Calculated properties

Within DFT (PBEsol), BiTaO4 [I41/amd] (-1% uniaxial strain along [001]) is found to have a mean atomic volume of 15.6 Å³ per atom. Experimentally, unstrained BiTaO4 (Pnna) has a volume of 13.72 Å³/atom (diffraction).

In₂GaSb₂Bi [Imm2, #44] ([001] axis strained uniaxially by -3%) was studied in DFT (PBEsol) (remark: doubtful), where its E(ε) − E(0) equals 3.231 meV atom⁻¹.

strontium palladium oxide (Sr₄PdO₆) [R-3c, #167] was studied in DFT (PBE) (remark: without LO-TO splitting), where its maximum zone-center phonon frequency (no LO-TO splitting) equals 501 cm⁻¹.

Within DFT (PBE), FeNiCdZn intermetallic [Pmm2, #25] is found to have a formation enthalpy of 0.16 eV per atom.